BiSiTe3 (R-3): calculated and measured properties

### Band gap
| source | value | notes |
|---|---|---|
| rVV10 | 0.45 eV | calculated |
| r2SCAN+D3(BJ)-ATM | 1.08 eV | calculated |
| MS1 | 1.03 eV | calculated |
| r2SCAN | 1.11 eV | calculated |
| GW (G₀W₀@r2SCAN) | 1.43 eV | calculated |
| sX-LDA | 1.07 eV | calculated |
| HSE06+D3(BJ) | 1.05 eV | calculated |
| SCAN+rVV10 | 0.81 eV | calculated |
| HSE06 | 1.24 eV | calculated |
| MGGAC | 1.72 eV | calculated |
| r2SCAN+rVV10 | 1.02 eV | calculated |
| LDA | 0.70 eV | calculated |
| r2SCAN+D4 | 1.09 eV | calculated |
| PBEsol+D3(BJ) | 0.30 eV | calculated |
| experiment | 0.25 eV | infrared absorption edge |

### Lattice thermal conductivity at 300 K
| source | value | notes |
|---|---|---|
| Boltzmann equation in r2SCAN+rVV10 | 2.09 W/(m K) | calculated |
| r2SCAN+rVV10 | 2.1 W/(m K) | calculated |
| experiment | 1.01 W/(m K) | thermal conductivity, polycrystal, 310 K, less the electrons' part |
| experiment | 0.85 W/(m K) | thermal conductivity, polycrystal, 310 K, less the electrons' part |
| experiment | 0.84 W/(m K) | thermal conductivity, single crystal, 320 K, less the electrons' part |

### Lattice constant c
| source | value | notes |
|---|---|---|
| r2SCAN+D3(BJ) | 21.84 Å | calculated |
| HSE06+D3 | 22.02 Å | calculated |
| experiment | 21.343 Å | powder X-ray diffraction |

### Lattice constant a
| source | value | notes |
|---|---|---|
| r2SCAN+D3(BJ) | 7.297 Å | calculated |
| HSE06+D3 | 7.278 Å | calculated |
| experiment | 7.27 Å | powder X-ray diffraction |